First-principles data

Calculations on OsFrF6 (R-3m) ((10-10) in-plane biaxial strain of -2%) with GGA-PBEsol yield a largest spin moment on one atom of 1.585 μB, an energy relative to the unstrained cell of 1.348 meV/atom and a mean in-plane stress, positive in tension of -0.588 GPa.
Calculations on corundum V2O3 with GGA-PBEsol yield a density of states within about 0.2 eV of the Fermi level of 0.305 states/eV per atom, a spin polarisation near the Fermi level of 22.86 % and a largest spin moment on one atom of 0.863 μB. In the lab, it shows an ordered moment of 1.2 μB (for V).
With revTPSS, we obtain for Cu2Ni6C (Fm-3m) a volume of 10.1 Å³/atom.
With TM, we obtain for WO3 (P-42_1m) ((100) in-plane biaxial strain of -2.25%) a volume of 13.6 Å³/atom. Experiment gives unstrained WO3 (P21/c) a volume of 13.24 Å³/atom (diffraction).
Calculations on MoLi2NaF6 (R-3) with HSE06 yield a magnetic moment of 0.30 μB/atom.
With HSE06, we obtain for BiCoTe (Pmn2_1) a lowest optical phonon at the zone centre (negative if imaginary) of 85.60 cm⁻¹.
Calculations on Zn7BeS5Se3 (P3m1) with PET-OMat-S+D3(BJ) (machine-learned potential) yield an elastic constant C44 of 28.52 GPa, a Poisson's ratio (Hill average) of 0.301, a longitudinal speed of sound in a polycrystal of 5.083 km/s, a transverse speed of sound in a polycrystal of 2.711 km/s and an elastic Debye temperature of 332.8 K.
Calculations on Ge3STe2 (Cm) with LC-ωPBE yield a calculated band gap of 4.14 eV.
Calculations on CsK3Cl4 (Cmmm) with HSE06 yield a calculated band gap of 6.18 eV.
Calculations on HgAg2GeS2Te2 (Fmm2) with r²SCAN (remark: without LO-TO splitting) yield a highest zone-center phonon of 340 cm-1.
Calculations on AuRb2Cs2I3 (Cmmm) with GGA-PBEsol yield a formation energy of -1.27 eV/atom.
With PBEsol+D3(BJ), we obtain for MgSr4O5 (I4/mmm) an electron effective mass of 0.55 m_e.
Calculations on NaFr2H3 (I4/mmm) with r²SCAN yield a lowest optical phonon at the zone centre (negative if imaginary) of -301.0 cm⁻¹, a mean electronic relative permittivity of 3.277, a long-wavelength refractive index (mean over directions) of 1.810 and a birefringence (extraordinary less ordinary index) of 0.013.
Calculations on Y2TbSi6 (R-3m) with PET-OMat-S (machine-learned potential) (remark: not the ground state) yield a lowest optical phonon at the zone centre (negative if imaginary) of 81.58 cm⁻¹.
With WC, we obtain for AgNiMg2 (Fm-3m) a density of states within about 0.2 eV of the Fermi level of 0.432 states/eV per atom and a mean Fermi velocity of 7.877 10⁵ m/s.
Calculations on ZrGeO4 (Cmmm) (external pressure of 4 GPa) with MACE-MPA-0 (machine-learned potential) yield a volume of 11.3 Å³/atom. When ZrGeO4 (I41/a) at ambient pressure is measured, the volume is 10.41 Å³/atom (diffraction).
With r²SCAN, we obtain for Ga3AlIn2As6 (P1) (at the lattice parameters of In2AlGa3P6) a mean distance to the nearest neighbour of 2.393 Å and a mean distance from the As site to its 4 nearest neighbours of 2.429 Å.
Calculations on NbLaPb2O6 (I4/m) with MN12-SX yield a calculated band gap of 2.72 eV.
Calculations on GaCl (Cmcm) (+1.6% uniaxial strain along [001]) with r2SCAN+D3(BJ) (remark: doubtful: it relaxed to a cell whose proportions differ from the given one's by over 8%) yield a volume of 25.3 Å³/atom.
With r2SCAN+rVV10, we obtain for CoSc4 (I4/m) ((100) in-plane biaxial strain of +1%) a density of states within about 0.2 eV of the Fermi level of 1.105 states/eV per atom.
With RPA@r2SCAN, we obtain for CaSWO6 (P3) (remark: doubtful: it includes the strain energy of another functional's geometry) a formation energy of -2.15 eV/atom.
With HSE06+BSE, we obtain for BaCa2SeO6 (R-3) a binding energy of the lowest direct exciton of 1.780 eV, an energy of the lowest bright exciton of 4.159 eV and a refractive index at 589 nm with excitons of 1.935.
Calculations on Au (R-3m) with GGA-PBEsol yield a transverse speed of sound in a polycrystal of 1.202 km/s and an elastic Debye temperature of 158.0 K. Experimentally, Au (Fm-3m) has a transverse speed of sound of 1200 m/s (293 K, hard drawn). Experimentally, Au (fcc, Fm-3m) has a Debye temperature of 162 K.
Calculations on CdHe2HfF6 (Fm-3m) with GGA-PBEsol (remark: doubtful) yield a hole mass (harmonic mean over directions) of 0.968 m_e.
With PET-MAD-S 1.6 (machine-learned potential), we obtain for ZnMg4S4Te (Imm2) a bulk modulus of 55 GPa.
Calculations on SrBa2O3 (Immm) (uniaxial [010] strain of +1.5%) with r²SCAN yield a lattice constant a of 3.800 Å, a lattice constant b of 5.499 Å, a lattice constant c of 11.51 Å, a density of 5.665 g/cm³, a mean distance to the nearest neighbour of 2.647 Å and a shortest distance from Ba to its first shell of neighbours of 2.692 Å.
With BLYP, we obtain for MoHfC2 (R3m) a formation energy of -0.55 eV/atom.
Calculations on LaPt2Mg2 (P4/mmm) with GGA-PBEsol (remark: without LO-TO splitting) yield a highest zone-center phonon of 347 cm-1.
Calculations on TaMoCN (P-3m1) with r²SCAN yield a volume of 10.7 Å³/atom.
With r2SCAN+SOC, we obtain for Ca4Zn2SbAsBi2 (Cm) (remark: doubtful: it includes the strain energy of another functional's geometry) a formation energy of -0.90 eV/atom.
Calculations on Pd5YSb (P4/mmm) with optB88-vdW yield a density of states within about 0.2 eV of the Fermi level of 0.246 states/eV per atom.
With HISS, we obtain for PtSiP2 (P-4m2) (at the lattice parameters of NiSiP2) a calculated band gap of 0.00 eV.